Compound & Space group & Case & Functional & Remark & Result & experiment \\
\hline
beta-tridymite SiO$_2$ & P6$_3$/mmc, hexagonal & - & DFT (PBE) & - & mean atomic volume 17.3 Å³ per atom & volume = 15.23 Å³/atom (diffraction) \\
Nb$_4$SiCN$_2$ & C2/m, monoclinic & - & SevenNet-0 (machine-learned potential) & - & lowest q = 0 optical phonon frequency ν$_{opt}$ (minus sign if imaginary) 97.17 cm⁻¹ & - \\
HfNb$_5$CN$_5$ & P3m1, trigonal & P = 4 GPa & MACE-MPA-0 (machine-learned potential) & - & mean atomic volume 11.1 Å³ per atom & - \\
SnSSe & C2/m, monoclinic & - & PET-OMat-S (machine-learned potential) & doubtful: it includes the strain energy of another functional's geometry & E$_{form}$ -0.34 eV per atom & - \\
ordered SnGe$_{0.5}$Si$_{0.5}$O$_3$ & R3, rhombohedral & - & DFT (PBEsol) & - & calculated band gap E$_g$ 1.96 eV & - \\
TaMoTe$_4$ & - & isolated sheet & DFT (PBE) & - & average distance from each atom to its closest neighbor 2.784 Å; thickness d from the bottommost to the topmost atom 4.282 Å; unit cell dimension a 3.365 Å; lattice constant b 6.548 Å; mean Ta-site bond distance (CN = 8) 2.864 Å & - \\
Cd2STe & P3m1 & +4.5% biaxial strain in the (0001) plane & Stillinger-Weber (force field) & - & strain energy 34.30 meV/atom; average in-plane stress (σ$_{xx}$ + σ$_{yy}$)/2 (tensile > 0) 4.062 GPa & - \\
ErTa & P$\bar{6}$m2, hexagonal & - & PBEsol+U & - & density of states within about 0.2 eV of the Fermi energy 1.039 states/eV per atom; Fermi-surface average of v$_F$ 3.125 10⁵ m/s; near-E$_F$ spin polarization -6.33 %; maximum site-projected spin moment 2.992 μ_B & - \\
NbS$_2$Cl$_2$ & C2/m, monoclinic & uniaxial strain ε = -0.8% along [100] & r2SCAN+D3(BJ) & doubtful & hole conductivity effective mass (directional harmonic mean) 2.242 m₀ & - \\
PdNi3Si2 & P-3m1 & at 3 GPa & DFT (PBE) & - & density of states within about 0.2 eV of the Fermi energy 0.546 states/eV per atom & - \\
ordered Ba$_{0.5}$Sr$_{0.5}$TiO$_3$ & R3m, rhombohedral & - & DFT (PBEsol) & - & effective mass of electrons 0.76 m₀ & - \\
B1 KF & - & uniaxial strain ε = +2% along [001] & r2SCAN+D3(BJ)-ATM & - & lowest q = 0 optical phonon frequency ν$_{opt}$ (minus sign if imaginary) 168.3 cm⁻¹; average ε$_∞$ 1.935; long-wavelength refractive index n$_∞$ averaged over polarisation directions 1.391; birefringence n$_∥$ − n$_⊥$ relative to the optic axis -0.004 & unstrained KF (Fm-3m): electronic permittivity = 1.85, refractive index = 1.352 (single crystal, at 589 nm, 298 K) \\